Relaxed structures from a DFT study of Nb on Al's site in AlSb (F-43m)

They can include metastable forms and reference structures, such as a clean host or a free molecule. Learned potentials proposed many of the starting structures, and made any amorphous part.

A periodic cell (Al26NbSb27, charge +2), relaxed in HSE06 with forces of up to 0.11 eV/Å left:
54
Lattice="9.2372 0 -9.2372 0 9.2372 -9.2372 9.2372 9.2372 0" pbc="T T T"
Sb 10.715 10.754 -17.009
Sb 13.844 13.844 -16.925
Sb 16.87 16.902 -16.856
Sb 13.852 10.804 -13.859
Sb 10.787 13.845 -13.87
Sb 13.855 16.924 -13.856
Sb 10.777 7.713 -13.838
Sb 7.71 10.78 -13.826
Sb 16.926 13.848 -13.84
Al 6.17 6.169 -12.301
Al 9.242 9.236 -12.293
Al 12.307 12.314 -12.306
Sb 10.773 4.649 -10.773
Sb 7.7 7.702 -10.774
Sb 13.843 7.712 -10.776
Sb 4.653 10.781 -10.765
Sb 10.779 10.785 -10.778
Sb 7.709 13.849 -10.767
Sb 13.867 13.847 -10.784
Sb 10.861 16.902 -10.835
Sb 16.971 10.793 -10.729
Nb 9.215 18.34 -9.259
Al 6.131 3.109 -9.169
Al 3.128 6.122 -9.177
Al 9.238 6.179 -9.235
Al 6.181 9.236 -9.231
Al 12.294 9.234 -9.242
Al 9.237 12.298 -9.237
Sb 7.703 4.648 -7.698
Sb 4.638 7.713 -7.694
Sb 10.777 7.702 -7.696
Sb 7.696 10.785 -7.694
Sb 13.822 10.776 -7.705
Sb 10.767 13.844 -7.704
Al 3.078 3.094 -6.153
Al 12.306 6.166 -6.171
Al 9.231 9.234 -6.178
Al 6.169 12.315 -6.165
Al 6.112 0.083 -6.109
Al 9.185 3.101 -6.142
Al 0.054 6.122 -6.108
Al 6.153 6.162 -6.145
Al 3.094 9.212 -6.142
Sb 4.619 4.625 -4.618
Sb 7.7 7.711 -4.628
Sb 10.767 10.775 -4.646
Al 3.129 0.083 -3.122
Al 0.06 3.106 -3.1
Al 6.16 3.099 -3.081
Al 9.195 6.125 -3.12
Al 3.089 6.162 -3.086
Al 6.138 9.216 -3.099
Al 3.1 3.105 -0.06
Al 6.116 6.126 -0.048

A periodic cell (Al26NbSb27, charge +1, net moment 1 μB), relaxed in HSE06:
54
Lattice="9.2372 0 -9.2372 0 9.2372 -9.2372 9.2372 9.2372 0" pbc="T T T"
Sb 10.736 10.805 -16.985
Sb 13.833 13.835 -16.937
Sb 16.855 16.869 -16.875
Al 12.312 9.24 -15.397
Sb 10.773 7.714 -13.855
Sb 13.855 10.792 -13.856
Sb 10.78 13.841 -13.868
Sb 13.856 16.929 -13.856
Sb 7.707 10.779 -13.84
Sb 16.932 13.846 -13.845
Al 6.167 6.161 -12.306
Al 9.24 9.238 -12.303
Al 15.396 9.24 -12.313
Al 12.314 12.317 -12.309
Sb 10.781 4.649 -10.782
Sb 7.699 7.701 -10.775
Sb 13.85 7.713 -10.775
Sb 4.64 10.782 -10.774
Sb 10.779 10.784 -10.776
Sb 13.872 13.843 -10.774
Sb 7.703 13.851 -10.772
Sb 10.861 16.873 -10.835
Sb 16.962 10.832 -10.74
Nb 9.221 18.35 -9.252
Al 6.149 3.101 -9.19
Al 3.124 6.128 -9.201
Al 9.237 6.168 -9.235
Al 6.169 9.237 -9.234
Al 12.306 9.239 -9.235
Al 9.239 12.309 -9.234
Sb 7.698 4.647 -7.685
Sb 4.627 7.714 -7.69
Sb 10.777 7.7 -7.696
Sb 7.696 10.784 -7.695
Sb 13.839 10.782 -7.697
Sb 10.775 13.853 -7.698
Al 3.079 3.087 -6.152
Al 9.208 3.089 -6.151
Al 12.308 6.157 -6.166
Al 9.236 9.238 -6.169
Al 6.16 12.318 -6.163
Al 6.131 0.05 -6.128
Al 0.025 6.132 -6.125
Al 6.156 6.175 -6.141
Sb 4.62 4.626 -4.618
Sb 7.706 7.715 -4.613
Sb 10.771 10.779 -4.631
Al 3.111 0.052 -3.107
Al 0.037 3.101 -3.09
Al 6.162 3.088 -3.083
Al 9.219 6.129 -3.109
Al 3.086 6.174 -3.09
Al 3.081 3.088 -0.042
Al 6.113 6.119 -0.028

A periodic cell (Al26NbSb27, net moment 2 μB), relaxed in HSE06:
54
Lattice="9.2372 0 -9.2372 0 9.2372 -9.2372 9.2372 9.2372 0" pbc="T T T"
Sb 10.787 10.797 -16.928
Sb 13.845 13.846 -16.94
Sb 16.869 16.875 -16.869
Al 9.244 6.143 -15.37
Al 12.319 9.256 -15.393
Al 15.395 12.32 -15.393
Sb 10.778 7.711 -13.857
Sb 7.702 10.787 -13.856
Sb 13.854 10.785 -13.856
Sb 10.774 13.847 -13.868
Sb 13.855 16.939 -13.856
Sb 16.938 13.851 -13.844
Al 9.241 3.086 -12.311
Al 6.16 6.159 -12.312
Al 12.317 6.169 -12.318
Al 9.236 9.242 -12.315
Al 15.389 9.254 -12.321
Al 12.317 12.32 -12.316
Sb 10.781 4.631 -10.779
Sb 7.699 7.702 -10.776
Sb 13.856 7.708 -10.777
Sb 4.623 10.787 -10.773
Sb 10.779 10.782 -10.776
Sb 16.918 10.807 -10.791
Sb 13.865 13.849 -10.771
Sb 7.7 13.86 -10.774
Sb 10.845 16.875 -10.84
Al 6.16 3.086 -9.229
Al 12.311 3.082 -9.241
Al 3.104 6.142 -9.226
Al 9.237 6.159 -9.236
Al 6.16 9.241 -9.237
Al 12.316 9.241 -9.234
Al 9.239 12.317 -9.234
Nb 9.229 18.387 -9.245
Sb 7.696 4.629 -7.692
Sb 4.619 7.71 -7.693
Sb 10.777 7.7 -7.696
Sb 7.697 10.783 -7.694
Sb 13.853 10.787 -7.697
Sb 10.776 13.861 -7.696
Al 3.077 3.084 -6.156
Al 9.238 3.081 -6.165
Al 6.159 6.169 -6.154
Al 12.315 6.156 -6.161
Al 9.239 9.24 -6.156
Al 6.142 0.02 -6.141
Sb 4.62 4.625 -4.617
Sb 7.699 7.708 -4.613
Sb 10.774 10.786 -4.616
Al 3.097 0.02 -3.093
Al 6.162 3.083 -3.077
Al 9.236 6.138 -3.101
Al 6.134 6.14 -0.005

A periodic cell (Al26NbSb27, charge -1, net moment 3 μB), relaxed in HSE06:
54
Lattice="9.2372 0 -9.2372 0 9.2372 -9.2372 9.2372 9.2372 0" pbc="T T T"
Al 12.208 12.204 -18.412
Al 15.37 15.368 -18.269
Sb 10.53 10.555 -17.19
Sb 17.002 17.015 -16.981
Sb 13.784 13.767 -16.918
Al 12.206 9.337 -15.512
Al 9.306 12.204 -15.511
Al 9.223 6.196 -15.401
Al 6.192 9.229 -15.401
Al 15.412 12.328 -15.365
Al 12.337 15.392 -15.378
Sb 10.805 7.732 -13.859
Sb 13.812 10.773 -13.905
Sb 10.796 13.769 -13.933
Sb 7.717 10.809 -13.849
Sb 16.965 13.86 -13.827
Sb 13.874 16.945 -13.841
Al 9.241 3.063 -12.255
Al 6.178 6.162 -12.3
Al 12.36 6.215 -12.287
Al 3.079 9.23 -12.285
Al 9.253 9.253 -12.314
Al 15.445 9.488 -12.273
Al 12.35 12.327 -12.308
Al 6.191 12.366 -12.291
Al 9.452 15.373 -12.343
Sb 10.82 4.643 -10.757
Sb 7.718 7.715 -10.762
Sb 4.635 10.811 -10.763
Sb 10.801 10.791 -10.758
Sb 13.886 13.859 -10.753
Sb 13.955 7.746 -10.73
Sb 7.745 13.938 -10.735
Sb 10.736 17.023 -10.706
Sb 17.136 10.717 -10.578
Al 3.079 6.197 -9.256
Al 6.22 3.063 -9.239
Al 9.258 6.165 -9.222
Al 6.168 9.254 -9.226
Al 12.365 9.274 -9.194
Al 9.283 12.35 -9.198
Sb 7.722 4.642 -7.661
Sb 4.622 7.733 -7.675
Sb 10.801 7.718 -7.678
Sb 7.724 10.792 -7.678
Sb 13.891 10.819 -7.66
Sb 10.81 13.9 -7.669
Al 3.112 3.123 -6.13
Al 6.194 6.215 -6.12
Al 9.287 9.275 -6.113
Sb 4.654 4.671 -4.59
Sb 10.82 10.82 -4.585
Sb 7.752 7.747 -4.525
Nb 7.831 7.806 -1.411

A periodic cell (Al26NbSb27, charge -2, net moment 2 μB), relaxed in HSE06 with forces of up to 0.11 eV/Å left:
54
Lattice="9.2372 0 -9.2372 0 9.2372 -9.2372 9.2372 9.2372 0" pbc="T T T"
Al 12.211 12.211 -18.408
Al 15.349 15.42 -18.302
Sb 10.539 10.549 -17.182
Sb 17.024 17.038 -17.017
Sb 13.817 13.764 -16.927
Al 12.234 9.362 -15.485
Al 9.309 12.211 -15.512
Al 9.202 6.215 -15.416
Al 15.413 12.304 -15.351
Al 12.345 15.368 -15.379
Al 15.428 18.45 -15.429
Sb 10.8 7.733 -13.871
Sb 7.704 10.808 -13.863
Sb 10.799 13.76 -13.911
Sb 13.888 10.718 -13.837
Sb 16.968 13.86 -13.833
Sb 13.866 16.953 -13.848
Al 9.433 15.406 -12.363
Al 6.17 6.162 -12.308
Al 12.345 6.227 -12.282
Al 9.249 9.258 -12.322
Al 12.371 12.3 -12.311
Al 6.195 12.372 -12.284
Al 12.287 18.449 -12.281
Al 9.215 3.048 -12.241
Al 15.525 9.42 -12.181
Sb 10.816 4.635 -10.77
Sb 7.716 7.713 -10.762
Sb 4.62 10.807 -10.773
Sb 10.793 10.792 -10.754
Sb 13.88 13.86 -10.751
Sb 13.887 7.754 -10.707
Sb 7.743 13.955 -10.746
Sb 10.692 17.039 -10.687
Sb 17.231 10.714 -10.485
Al 6.232 3.046 -9.265
Al 3.062 6.215 -9.276
Al 9.259 6.154 -9.22
Al 6.161 9.259 -9.226
Al 12.352 9.273 -9.18
Al 9.271 12.368 -9.213
Sb 7.706 4.634 -7.665
Sb 4.611 7.733 -7.678
Sb 10.807 7.705 -7.672
Sb 7.734 10.791 -7.684
Sb 13.887 10.834 -7.664
Sb 10.805 13.913 -7.673
Al 3.111 3.138 -6.128
Al 6.199 6.228 -6.128
Al 9.3 9.268 -6.12
Sb 4.654 4.687 -4.585
Sb 7.781 7.744 -4.577
Sb 10.814 10.833 -4.586
Nb 7.775 7.784 -1.464

A periodic cell (Al26NbSb27, charge +2), relaxed in DD-RSH-CAM with forces of up to 0.12 eV/Å left:
54
Lattice="9.2372 0 -9.2372 0 9.2372 -9.2372 9.2372 9.2372 0" pbc="T T T"
Sb 10.712 10.752 -17.012
Sb 13.844 13.844 -16.925
Sb 16.87 16.902 -16.855
Sb 13.852 10.805 -13.859
Sb 10.787 13.845 -13.87
Sb 13.855 16.924 -13.856
Sb 10.778 7.714 -13.838
Sb 7.711 10.781 -13.826
Sb 16.926 13.848 -13.84
Al 6.171 6.169 -12.3
Al 9.242 9.236 -12.294
Al 12.306 12.314 -12.306
Sb 10.773 4.649 -10.772
Sb 7.7 7.703 -10.774
Sb 13.844 7.713 -10.777
Sb 4.654 10.781 -10.765
Sb 10.779 10.785 -10.777
Sb 7.709 13.849 -10.766
Sb 13.867 13.847 -10.784
Sb 10.861 16.903 -10.835
Sb 16.974 10.791 -10.726
Nb 9.215 18.335 -9.259
Al 6.132 3.108 -9.169
Al 3.128 6.123 -9.176
Al 9.238 6.179 -9.236
Al 6.181 9.235 -9.23
Al 12.294 9.233 -9.243
Al 9.237 12.298 -9.237
Sb 7.703 4.648 -7.698
Sb 4.637 7.714 -7.693
Sb 10.776 7.702 -7.697
Sb 7.696 10.785 -7.694
Sb 13.821 10.776 -7.705
Sb 10.767 13.844 -7.705
Al 3.078 3.094 -6.154
Al 12.305 6.166 -6.171
Al 9.231 9.233 -6.178
Al 6.169 12.314 -6.165
Al 6.113 0.084 -6.109
Al 9.186 3.099 -6.144
Al 0.054 6.123 -6.109
Al 6.152 6.162 -6.145
Al 3.092 9.215 -6.144
Sb 4.619 4.624 -4.618
Sb 7.699 7.712 -4.628
Sb 10.766 10.775 -4.646
Al 3.129 0.084 -3.122
Al 0.059 3.105 -3.099
Al 6.161 3.1 -3.08
Al 9.195 6.126 -3.119
Al 3.089 6.162 -3.086
Al 6.14 9.219 -3.097
Al 3.098 3.103 -0.059
Al 6.117 6.127 -0.048

A periodic cell (Al26NbSb27, charge +1, net moment 1 μB), relaxed in DD-RSH-CAM:
54
Lattice="9.2372 0 -9.2372 0 9.2372 -9.2372 9.2372 9.2372 0" pbc="T T T"
Sb 10.733 10.802 -16.991
Sb 13.832 13.835 -16.937
Sb 16.851 16.868 -16.876
Al 12.31 9.243 -15.398
Sb 10.774 7.715 -13.855
Sb 13.855 10.792 -13.856
Sb 10.78 13.841 -13.867
Sb 13.856 16.929 -13.856
Sb 7.708 10.78 -13.839
Sb 16.932 13.846 -13.845
Al 6.167 6.161 -12.306
Al 9.24 9.237 -12.302
Al 15.398 9.243 -12.312
Al 12.314 12.317 -12.309
Sb 10.78 4.649 -10.782
Sb 7.699 7.702 -10.774
Sb 13.851 7.714 -10.776
Sb 4.641 10.783 -10.773
Sb 10.779 10.784 -10.776
Sb 13.873 13.843 -10.774
Sb 7.704 13.851 -10.772
Sb 10.866 16.874 -10.833
Sb 16.964 10.83 -10.736
Nb 9.219 18.342 -9.253
Al 6.15 3.101 -9.19
Al 3.126 6.127 -9.2
Al 9.237 6.167 -9.235
Al 6.169 9.237 -9.233
Al 12.306 9.239 -9.236
Al 9.239 12.309 -9.234
Sb 7.698 4.647 -7.684
Sb 4.626 7.715 -7.689
Sb 10.777 7.7 -7.697
Sb 7.696 10.784 -7.695
Sb 13.839 10.782 -7.698
Sb 10.775 13.853 -7.698
Al 3.078 3.088 -6.152
Al 9.209 3.087 -6.152
Al 12.308 6.157 -6.166
Al 9.236 9.238 -6.169
Al 6.16 12.317 -6.164
Al 6.131 0.052 -6.128
Al 0.025 6.133 -6.126
Al 6.156 6.175 -6.141
Sb 4.62 4.626 -4.618
Sb 7.706 7.716 -4.613
Sb 10.77 10.779 -4.632
Al 3.112 0.053 -3.108
Al 0.037 3.099 -3.089
Al 6.162 3.089 -3.083
Al 9.219 6.131 -3.107
Al 3.086 6.174 -3.09
Al 3.08 3.088 -0.041
Al 6.111 6.119 -0.029

A periodic cell (Al26NbSb27, net moment 2 μB), relaxed in DD-RSH-CAM:
54
Lattice="9.2372 0 -9.2372 0 9.2372 -9.2372 9.2372 9.2372 0" pbc="T T T"
Sb 10.785 10.797 -16.93
Sb 13.845 13.846 -16.94
Sb 16.867 16.874 -16.866
Al 9.244 6.143 -15.369
Al 12.318 9.258 -15.394
Al 15.395 12.32 -15.393
Sb 10.779 7.712 -13.857
Sb 7.703 10.788 -13.856
Sb 13.854 10.785 -13.856
Sb 10.774 13.847 -13.868
Sb 13.855 16.939 -13.856
Sb 16.939 13.85 -13.844
Al 9.241 3.086 -12.311
Al 6.16 6.159 -12.311
Al 12.317 6.169 -12.318
Al 9.236 9.242 -12.315
Al 15.39 9.256 -12.32
Al 12.317 12.319 -12.316
Sb 10.781 4.631 -10.779
Sb 7.699 7.702 -10.775
Sb 13.857 7.709 -10.777
Sb 4.623 10.788 -10.772
Sb 10.779 10.782 -10.776
Sb 16.919 10.807 -10.789
Sb 13.865 13.849 -10.771
Sb 7.7 13.86 -10.774
Sb 10.848 16.874 -10.842
Al 6.161 3.085 -9.229
Al 12.311 3.081 -9.24
Al 3.105 6.142 -9.225
Al 9.237 6.159 -9.236
Al 6.16 9.24 -9.236
Al 12.316 9.24 -9.234
Al 9.239 12.317 -9.234
Nb 9.229 18.382 -9.246
Sb 7.696 4.629 -7.692
Sb 4.619 7.711 -7.692
Sb 10.777 7.7 -7.696
Sb 7.697 10.782 -7.694
Sb 13.853 10.788 -7.698
Sb 10.776 13.862 -7.696
Al 3.077 3.084 -6.156
Al 9.239 3.081 -6.166
Al 6.159 6.169 -6.154
Al 12.315 6.156 -6.161
Al 9.239 9.239 -6.156
Al 6.141 0.022 -6.141
Sb 4.62 4.625 -4.617
Sb 7.698 7.708 -4.612
Sb 10.774 10.786 -4.617
Al 3.098 0.022 -3.093
Al 6.162 3.083 -3.077
Al 9.236 6.138 -3.102
Al 6.134 6.14 -0.005

A periodic cell (Al26NbSb27, charge -1, net moment 3 μB), relaxed in DD-RSH-CAM:
54
Lattice="9.2372 0 -9.2372 0 9.2372 -9.2372 9.2372 9.2372 0" pbc="T T T"
Al 12.202 12.197 -18.41
Al 15.372 15.37 -18.264
Sb 10.512 10.539 -17.208
Sb 17.011 17.024 -16.984
Sb 13.781 13.764 -16.92
Al 12.199 9.341 -15.519
Al 9.308 12.197 -15.518
Al 9.221 6.198 -15.401
Al 6.194 9.228 -15.402
Al 15.411 12.328 -15.364
Al 12.338 15.391 -15.378
Sb 10.806 7.733 -13.861
Sb 7.718 10.81 -13.85
Sb 13.81 10.77 -13.908
Sb 10.794 13.766 -13.936
Sb 16.967 13.86 -13.827
Sb 13.874 16.946 -13.841
Al 9.239 3.062 -12.252
Al 6.178 6.161 -12.3
Al 12.36 6.216 -12.287
Al 3.079 9.23 -12.283
Al 9.253 9.252 -12.315
Al 15.449 9.495 -12.27
Al 12.35 12.327 -12.309
Al 6.192 12.366 -12.291
Al 9.457 15.375 -12.341
Sb 10.821 4.642 -10.757
Sb 7.719 7.715 -10.762
Sb 4.634 10.812 -10.762
Sb 10.801 10.791 -10.759
Sb 13.886 13.859 -10.751
Sb 13.958 7.747 -10.73
Sb 7.746 13.94 -10.735
Sb 10.732 17.033 -10.697
Sb 17.149 10.713 -10.565
Al 3.078 6.199 -9.257
Al 6.223 3.061 -9.24
Al 9.257 6.164 -9.222
Al 6.168 9.253 -9.226
Al 12.366 9.274 -9.195
Al 9.283 12.35 -9.198
Sb 7.722 4.641 -7.66
Sb 4.62 7.734 -7.674
Sb 10.801 7.717 -7.678
Sb 7.723 10.792 -7.678
Sb 13.892 10.82 -7.661
Sb 10.81 13.902 -7.669
Al 3.111 3.123 -6.13
Al 6.194 6.217 -6.12
Al 9.287 9.275 -6.112
Sb 4.653 4.672 -4.59
Sb 10.819 10.821 -4.584
Sb 7.751 7.747 -4.522
Nb 7.831 7.806 -1.41

A periodic cell (Al26NbSb27, charge -2, net moment 2 μB), relaxed in DD-RSH-CAM with forces of up to 0.10 eV/Å left:
54
Lattice="9.2372 0 -9.2372 0 9.2372 -9.2372 9.2372 9.2372 0" pbc="T T T"
Al 12.211 12.211 -18.408
Al 15.349 15.42 -18.302
Sb 10.539 10.549 -17.182
Sb 17.024 17.038 -17.017
Sb 13.817 13.764 -16.927
Al 12.234 9.362 -15.485
Al 9.309 12.211 -15.512
Al 9.202 6.215 -15.416
Al 15.413 12.304 -15.351
Al 12.345 15.368 -15.379
Al 15.428 18.45 -15.429
Sb 10.8 7.733 -13.871
Sb 7.704 10.808 -13.863
Sb 10.799 13.76 -13.911
Sb 13.888 10.718 -13.837
Sb 16.968 13.86 -13.833
Sb 13.866 16.953 -13.848
Al 9.433 15.406 -12.363
Al 6.17 6.162 -12.308
Al 12.345 6.227 -12.282
Al 9.249 9.258 -12.322
Al 12.371 12.3 -12.311
Al 6.195 12.372 -12.284
Al 12.287 18.449 -12.281
Al 9.215 3.048 -12.241
Al 15.525 9.42 -12.181
Sb 10.816 4.635 -10.77
Sb 7.716 7.713 -10.762
Sb 4.62 10.807 -10.773
Sb 10.793 10.792 -10.754
Sb 13.88 13.86 -10.751
Sb 13.887 7.754 -10.707
Sb 7.743 13.955 -10.746
Sb 10.692 17.039 -10.687
Sb 17.231 10.714 -10.485
Al 6.232 3.046 -9.265
Al 3.062 6.215 -9.276
Al 9.259 6.154 -9.22
Al 6.161 9.259 -9.226
Al 12.352 9.273 -9.18
Al 9.271 12.368 -9.213
Sb 7.706 4.634 -7.665
Sb 4.611 7.733 -7.678
Sb 10.807 7.705 -7.672
Sb 7.734 10.791 -7.684
Sb 13.887 10.834 -7.664
Sb 10.805 13.913 -7.673
Al 3.111 3.138 -6.128
Al 6.199 6.228 -6.128
Al 9.3 9.268 -6.12
Sb 4.654 4.687 -4.585
Sb 7.781 7.744 -4.577
Sb 10.814 10.833 -4.586
Nb 7.775 7.784 -1.464
